DFT results

WC gives the TiFeSb₄ (100) surface (I422) (d_slab = 6.6 Å) (remark: doubtful: it includes the strain energy of another functional's geometry) a γ_surf of 0.8 J/m2.
PBE0@PBE gives the zincblende GaN (110) surface (F-43m) (d_slab = 11.0 Å) a computed E_g (direct) of 3.648 eV. Measurements on bulk GaN (cubic, F-43m) find a band gap of 3.3 eV.
r2SCANh gives the point defect Ce_La in pyrochlore La₂Ti₂O₇ (substituted fraction x = 1/8) a computed largest spacing between adjacent energy levels near the Fermi level of 2.786 eV, a computed gap between the highest occupied and lowest unoccupied levels of 1.219 eV, a M_tot per cell of 1 Bohr magnetons and a largest atomic spin magnetic moment of 0.909 Bohr magnetons. In experiments on undoped La2Ti2O7 (monoclinic perovskite, P21), the band gap is 3.8 eV.
r2SCAN+D3(BJ) gives Ge substituting for Sb in PbSb2O6-type CaSb2O6 (P-31m) (1 in 16) a M_tot per cell of 1 Bohr magnetons and a largest atomic spin magnetic moment of 0.127 Bohr magnetons.
PBEsol gives the NbWGeSi₃ (010) surface (Amm2) (d_slab = 9.2 Å) a density of states within about 0.2 eV of the Fermi energy of 0.580 states/eV per atom.
PBE gives a sheet of SnSe an EA of 3.3 eV.
LDA predicts that the point defect Vac_Sb× (next to 6 Te) in a sheet of Sb₂SeTe₂ (calculated in a cell of 35 atoms) (remark: doubtful) has an electron work function of 5.5 eV.
PBE+D3(BJ) gives the (001) surface of TeO2 (P43212) (9.3 Å film) an E_vac − E_VBM of 5.5 eV.
rVV10 predicts that the point defect Fe_W in TaWSSe₃ (P3m1) (substituted fraction x = 1/4) has a substitution energy E_sub of 2.0 eV.
PET-OMat-S (machine-learned potential) gives AlSb a formation enthalpy of -0.1 eV per atom. Measurements on it find a formation enthalpy of -50.4 kJ/mol.
HSE06@PBE gives an isolated sheet of SiP an EA of 3.5 eV.
r2SCAN+D3(BJ) gives an isolated sheet of MoSSe (Pnma) (4-layer) a computed electronic band gap of 1.1 eV. Measurements on MoSSe (P3m1) find an optical gap of 1.68 eV (film, 1 layer, photoluminescence).
r2SCAN gives the Bi₂O₂Se (101) surface (I4/mmm) (d_slab = 11.1 Å) an EA of 3.0 eV.
PET-OMAD-S (machine-learned potential) predicts that the point defect Ga_Sb× in GaSb (P3m1) (Sb-rich limit, 36-atom supercell) has a formation energy E_f of 1.4 eV.
r2SCAN+D3(BJ) gives an isolated sheet of 4H(b)-TaSe₂ (1 ML) a formation enthalpy of -0.8 eV per atom.
MACE-MPA-0 (machine-learned potential) gives RhPt (P4/mmm) a cell volume per atom of 15 Å3/atom.
rigid-ion Morse (force field) predicts that the ordered Mg₀.₈Zn₀.₂O (110) surface (I4/mmm) (d_slab = 6.3 Å) has a γ_surf of 1.1 J/m2.
PBE predicts that a neutral Zn vacancy (site 1 of 4) in CdZn4S4Se (Cm) (30-atom cell) (remark: doubtful) has a M_tot per cell of 0.221 Bohr magnetons and a largest atomic spin magnetic moment of 0.034 Bohr magnetons.
PBE+D3 predicts that an isolated sheet of CdI2-type SnSe₂ (1 ML) has an E_vac − E_VBM of 6.0 eV.
PBEsol predicts that ordered Sc₀.₅In₀.₅N (P3m1) has a CBM effective mass of 0.19 mₑ.
vdW-DF-cx gives a neutral S vacancy in Co3Sn2S2 (R-3m) (28-atom cell) a M_tot per cell of 4 Bohr magnetons and a largest atomic spin magnetic moment of 0.747 Bohr magnetons.
LDA predicts that a neutral Te-on-Cd antisite (site 5 of 5) in Cd5HgTe6 (P3m1) (36-atom cell) has an average outward displacement of the defect's nearest neighbors of 0.173 Å and a largest atomic shift in the host crystal of 0.379 Å.
r2SCAN predicts that the Mg₂AgZn (110) surface (Fm-3m) (d_slab = 9.4 Å) has a γ_surf of 0.8 J/m2.
PBE gives a (110) film of NiFe (about 9 Å thick ({100} on the underlying cubic axes), with Ru for the outermost Fe) a spin polarisation of the electronic states near the Fermi level of -3.06 % and a largest atomic spin magnetic moment of 2.598 Bohr magnetons.